First-principles data

According to PBE+D3(BJ), Sn5ZnO6 (tin zinc oxide) (space group P4mm, No. 99) has a ΔEf of -1.3 eV per atom.
At the MACE-MPA-0 (machine-learned potential) level, Sn2LaNbO6 (tin lanthanum niobium oxide) (space group C2/m, No. 12) shows a bulk modulus K of 80 GPa.
At the PBE level, WC (space group P63mc) shows a volume per atom of 13 A^3/atom. In the lab, WC (P-6m2) shows a volume of 10.38 Å³/atom (diffraction).
At the PBE level, Cd2SnMgO4 (cadmium tin magnesium oxide) (space group Pmm2, No. 25) shows a calculated bandgap energy of 0.9 eV.
At the PBEsol level, LiCuS (lithium copper sulfide) (space group P6_3/mmc, No. 194) (+3% biaxial strain in (0001), no Poisson relaxation) shows a conduction-band effective mass of 0.11 m_0.
According to Stillinger-Weber (force field), Zn5SeTe4 (space group R3m, No. 160) has a bulk modulus K of 61 GPa.
At the r2SCAN level, Li2AuSb (space group F-43m) (+2.4% uniaxial strain along [111], other dimensions held) shows an avg. NN distance rNN of 2.838 Å, a shortest Au nearest-neighbour distance of 2.833 Å and a d_max from Au to its first coordination shell of 2.927 Å.
At the GFN1-xTB (tight binding) level, PbGe7 (lead germanide) (space group P3m1, No. 156) (under 4 GPa) shows a volume per atom of 25 A^3/atom.
At the PBEsol level, a nanosheet of MoSSe (in-plane εxx = εyy = +4.8%) shows a calculated bandgap energy of 0.8 eV.
At the PET-OMAD-S (machine-learned potential) level, CdZnSSe (space group P3m1, No. 156) shows a volume per atom of 24 A^3/atom.
At the PBEsol level, NiW (space group Pmm2) shows a volume per atom of 13 A^3/atom.
At the SevenNet-0 (machine-learned potential) level, sodium indate (space group R-3m, No. 166) (+2.4% biaxial strain in (0001), no Poisson relaxation) shows an E_strain of 12.56 meV atom⁻¹ and an average in-plane normal stress (+ tensile, − compressive) of 6.136 GPa.
According to PBE, lithium metaniobate (space group C2/m, No. 12) has an a-axis lattice constant of 5.090 Å, a unit-cell edge length b of 9.760 Å, a unit-cell edge length c of 5.154 Å, a mass density of 3.889 g/cm³, an avg. NN distance rNN of 1.973 Å and a conventional-cell β of 99.58 °. In the lab, LiNbO3 (trigonal, R3c) shows a density of 4.64 g/cm³ (X-ray density).
At the MACE-MPA-0 (machine-learned potential) level, LuNi5 intermetallic (space group P6/mmm, No. 191) (uniaxial [1-100] strain of +2%) shows an E_strain of 3.131 meV atom⁻¹ and a uniaxial stress (tension positive) of 3.719 GPa.
At the PBEsol level, In7P5As2 (space group R3m) (+2.4% uniaxial strain along [0001], other dimensions held) shows an avg. NN distance rNN of 2.585 Å, a shortest P nearest-neighbour distance of 2.576 Å and a d_max from P to its first coordination shell of 2.585 Å.
According to rev-vdW-DF2, Ge2Si3C5 (space group R3m, No. 160) has a ΔEf of 0.5 eV per atom.